In the lab, RuO2 (Pa-3) shows a C44 of 144 GPa (Brillouin scattering). We ran r2SCAN+D3 on ruthenium dioxide (Pa-3) and found that its elastic stiffness coefficient c33 is 457 GPa, its elastic stiffness coefficient c44 is 178 GPa and its elastic stiffness coefficient c66 is 178 GPa.